First-principles data

rutile GeO2 (space group P42/mnm) by GW (G0W0@PBEsol) -> theoretical band-gap energy 3.65 eV; vs experimental value: optical gap 5.35 eV (rutile, direct-allowed transition)
B3 aluminum phosphide, +1% isotropic strain within the (001) plane by PBE0 -> theoretical band-gap energy 2.95 eV; vs experimental value: unstrained AlP (F-43m): band gap 2.5 eV (0 K)
MoTiN2 (space group R3m), on the lattice of HfTiN2 by DFT (LDA) -> density of electronic states g(E) within roughly 0.2 eV on either side of the Fermi level 0.594 states/eV per atom, mean magnitude of the group velocity on the Fermi surface 3.113 10⁵ m/s
AuCu3-type ScIn3 (space group Pm-3m) by PET-OMAD-S (machine-learned potential) -> volume per atom 22.0 Å^3/atom; vs experimental value: volume 22.18 Å³/atom (diffraction)
antifluorite lithium selenide (space group Fm-3m), P = 6 GPa by PET-OMat-S+D3(BJ) (machine-learned potential) -> mean phonon thermal conductivity κph at a temperature of 300 K 30.06 W/m-K, lattice thermal conductivity (κxx + κyy + κzz)/3 at 300 K with one isotope per element 37.20 W/m-K
LiBC (space group P63/mmc), -0.5% uniaxial strain along [1-100] by HSE06@PBE -> theoretical smallest direct gap 1.954 eV
ScAlN2 (space group P4/mmm) by DFT-PBEsol -> average electron effective mass 0.21 m₀
ordered BeTe₀.₇₅S₀.₂₅ (space group P-43m) by rSCAN -> energy relative to the composition-weighted average of BeTe and BeS in their F-43m forms 73.33 meV atom⁻¹
breithauptite (nickel antimonide) by DFT-PBEsol -> length of lattice vector a 3.915 angstrom, unit cell dimension c 5.075 angstrom, volumetric mass density 8.895 g/cc, mean distance to the closest neighbouring atom 2.565 angstrom; vs experimental value: a = 3.942, c = 5.155 Å (NiAs type), density 8.75 g/cm³ (300 K)
HfTaC₂ (space group P4/mmm) by DFT-r2SCAN -> formation energy -0.95 eV per atom
Heusler LiIrGa₂, P = 6 GPa by PET-OMAD-S (machine-learned potential) -> volume per atom 13.0 Å^3/atom; vs experimental value: LiIrGa2 (Fm-3m) at ambient pressure: volume 13.53 Å³/atom (diffraction)
fluorite-type AuGa₂, +2.4% [001] uniaxial strain by DFT-PBEsol -> density of electronic states g(E) within roughly 0.2 eV on either side of the Fermi level 0.304 states/eV per atom, mean magnitude of the group velocity on the Fermi surface 11.20 10⁵ m/s, ħω_p (directional average) 7.659 eV, ωp (basal plane) 7.536 eV, c-axis unscreened plasma energy 7.899 eV, directionally averaged resistivity–mean free path product 10.22 10⁻¹⁶ Ω m²
rock-salt calcium sulfide, +2% [001] uniaxial strain by PBEsol+D3 -> mh* (harmonic average over directions) 0.461 m₀
Sc2BGe2 (space group I4/mmm) by DFT (LDA) -> density of electronic states g(E) within roughly 0.2 eV on either side of the Fermi level 0.536 states/eV per atom
LaCuSi (space group P6₃/mmc) by DFT-PBEsol -> length of lattice vector a 4.180 angstrom, unit cell dimension c 8.214 angstrom, volumetric mass density 6.160 g/cc, mean distance to the closest neighbouring atom 2.665 angstrom; vs experimental value: a = 4.265, c = 8.154 Å (diffraction)
geikielite (magnesium titanate) (space group R-3), lattice parameters set to MgGeO₃ values by DFT (LDA) (remark: doubtful) -> mh* (harmonic average over directions) 2.291 m₀